Within r2SCAN meta-GGA, NaCuVO4 (P4322, #95) is found to have a magnetic moment of 0.14 μB/atom. FeTe2 (P-3m1) was studied in rev-vdW-DF2 (remark: not the ground state), where its magnetic moment equals 0.34 μB/atom. Within DFT (PBEsol), stannite Cu2MnSnS4 is found to have a magnetic moment of 0.60 μB/atom. In experiments on it, the saturation moment per atom is 0.5875 μB (in a saturating field, 1.4 K, vibrating-sample magnetometry). VSnAs2Cl2 (P2/m) (at 0.5 GPa) was studied in rVV10, where its magnetic moment equals 0.14 μB/atom. Within DFT (PBEsol), RhCo (P3m1, #156) (ordered, space group P3m1, 38% unlike pairs) is found to have a magnetic moment of 1.04 μB/atom. NbVO4 (Cmmm, #65) was studied in WC, where its magnetic moment equals 0.33 μB/atom. ThCr2Si2-type LaCo2P2 (magnetic moments reversed on every other (001) plane) was studied in r2SCAN meta-GGA, where its magnetic moment equals 0.00 μB/atom. In the lab, LaCo2P2 (tetragonal, I4/mmm) shows a saturation moment per atom of 0.156 μB (magnetic measurement). Within revTPSS, Na5CoSO2 (P4/mmm, #123) (-1.5% biaxial strain parallel to (001), zero out-of-plane strain) is found to have a magnetic moment of 0.22 μB/atom. Ta3VS10 (P4mm) (at 4 GPa) was studied in vdW-DF-cx, where its magnetic moment equals 0.02 μB/atom. Mn5Co4Ni (P4/mmm, #123) was studied in revTPSS, where its magnetic moment equals 2.10 μB/atom. PbCrF5 (P21/c, #14) was studied in r2SCAN meta-GGA, where its magnetic moment equals 0.00 μB/atom. Within DFT (PBE), FeCoNi2 (P-3m1) is found to have a magnetic moment of 1.37 μB/atom. Within DFT-LDA, B2CoNi (P4/mmm, #123) is found to have a magnetic moment of 0.15 μB/atom. CoFe (P21/m, #11) was studied in DFT (PBE), where its magnetic moment equals 2.16 μB/atom. When CoFe (phase not stated) is measured, the saturation moment per atom is 2.4 μB (293 K). Within PBE+U, BaSr2V3O9 (C2221, #20) is found to have a magnetic moment of 0.20 μB/atom. WCo2 (P-3m1) (on the lattice of WMo2) was studied in r2SCAN meta-GGA, where its magnetic moment equals 1.18 μB/atom. Re2O4Cl5 (P1, #1) (-0.75% biaxial strain parallel to (001)) was studied in r2SCAN+rVV10, where its magnetic moment equals 0.09 μB/atom. Within DFT (PBE), Y2MnSe4 (P3m1, #156) (under 1.5 GPa pressure) is found to have a magnetic moment of 0.71 μB/atom. Within r2SCAN+rVV10, MnWPAs (P3m1) (remark: not the ground state) is found to have a magnetic moment of 0.60 μB/atom. NiFe (R-3m, #166) was studied in r2SCAN meta-GGA, where its magnetic moment equals 1.74 μB/atom. As measured, Fe0.5Ni0.5 (alloy, Fm-3m) has a saturation moment per atom of 1.56 μB (single crystal, 300 K, disordered, volume magnetization). Within DFT-LDA, MnFeSe2 (P-4m2, #115) is found to have a magnetic moment of 0.41 μB/atom. Li2VGaO4 (P2/m) was studied in DFT (PBE), where its magnetic moment equals 0.25 μB/atom. NiPd (R-3m) was studied in DFT (PBEsol), where its magnetic moment equals 0.52 μB/atom. Heusler MnNi2Si was studied in optB86b-vdW, where its magnetic moment equals 0.92 μB/atom.